At the PET-MAD-S 1.6 (machine-learned potential) level, orthorhombic ordered Mg<sub>0.5</sub>Zn<sub>0.5</sub>O (space group Pmc2<sub>1</sub>, #26) (+2% uniaxial strain parallel to [100]) (remark: without LO-TO splitting) shows a highest optical phonon frequency at Γ of 558 1/cm. At the DFT (PBE) level, Cs2YAsSe (space group P-6m2) (remark: without LO-TO splitting) shows a highest optical phonon frequency at Γ of 209 1/cm. In the lab, unstrained ZrSiO4 (zircon, tetragonal, I41/amd) shows a highest zone-centre phonon of 1008 cm⁻¹ (Raman spectroscopy). At the DFT (PBEsol) level, cubic ZrSiO<sub>4</sub> (zirconium silicate) (space group F-43m, #216) (using the TiSiO<sub>4</sub> cell parameters) (remark: doubtful; without LO-TO splitting) shows a highest optical phonon frequency at Γ of 1227 1/cm. In experiments on CaCO3 (calcite, R-3c), the highest zone-centre phonon is 1440 cm⁻¹ (powder, film, micro-Raman). According to r2SCAN meta-GGA, calcite calcium carbonate (remark: without LO-TO splitting) has a highest optical phonon frequency at Γ of 1443 1/cm. At the DFT (PBE) level, In5ScN6 (space group Pmm2) (on the lattice of In5AlN6) (remark: without LO-TO splitting) shows a highest optical phonon frequency at Γ of 619 1/cm. At the EAM (force field) level, Ti3W4 (space group Fmmm) (remark: without LO-TO splitting) shows a highest optical phonon frequency at Γ of 279 1/cm. According to MS2, trigonal ordered Ga<sub>0.5</sub>Al<sub>0.5</sub>P (space group P3m1, #156) (remark: without LO-TO splitting) has a highest optical phonon frequency at Γ of 450 1/cm. According to DFT-LDA, CdCl2-type NiCl2 (space group R-3m) (+2% biaxial strain in the (0001) plane, other dimensions held) (remark: without LO-TO splitting) has a highest optical phonon frequency at Γ of 277 1/cm. According to r2SCAN meta-GGA, tetragonal InBAs<sub>2</sub> (space group P-4m2, #115) (+1.5% equibiaxial strain in (001)) (remark: without LO-TO splitting) has a highest optical phonon frequency at Γ of 573 1/cm. At the PET-OMat-S (machine-learned potential) level, RuCoIr2Si8 (space group P2/m) (remark: without LO-TO splitting) shows a highest optical phonon frequency at Γ of 367 1/cm. According to PBE+D3(BJ), tetragonal Ge<sub>2</sub>CO<sub>2</sub> (space group I-4m2, #119) (-3% equibiaxial strain in (001)) (remark: without LO-TO splitting) has a highest optical phonon frequency at Γ of 822 1/cm. According to r2SCAN meta-GGA, omeiite (OsAs<sub>2</sub>) (space group Pnnm, #58) (+1.5% equibiaxial strain in (010)) (remark: without LO-TO splitting) has a highest optical phonon frequency at Γ of 316 1/cm. In the lab, HfO2 (monoclinic, P21/c) at ambient pressure shows a highest zone-centre phonon of 774 cm⁻¹ (highest Raman-active mode, Raman spectroscopy). According to DFT (PBE), rutile hafnium oxide (under an applied pressure of 12 GPa) (remark: without LO-TO splitting) has a highest optical phonon frequency at Γ of 839 1/cm. According to GFN1-xTB (tight binding), orthorhombic AlB<sub>5</sub>P<sub>6</sub> (space group Amm2, #38) (remark: without LO-TO splitting) has a highest optical phonon frequency at Γ of 995 1/cm. In experiments on unstrained Li2O (antifluorite, Fm-3m), the highest zone-centre phonon is 520 cm⁻¹ (powder, Raman spectroscopy). According to r2SCAN+D3(BJ), Li2O (space group Fm-3m) (+3.6% biaxial strain in the (001) plane) (remark: doubtful; without LO-TO splitting) has a highest optical phonon frequency at Γ of 567 1/cm. As measured, unstrained Cu2ZnSnSe4 (I-4) has a highest zone-centre phonon of 236 cm⁻¹ (powder, Raman). At the DFT-LDA level, stannite CZTSe (+1.5% equibiaxial strain in (100)) (remark: without LO-TO splitting) shows a highest optical phonon frequency at Γ of 238 1/cm.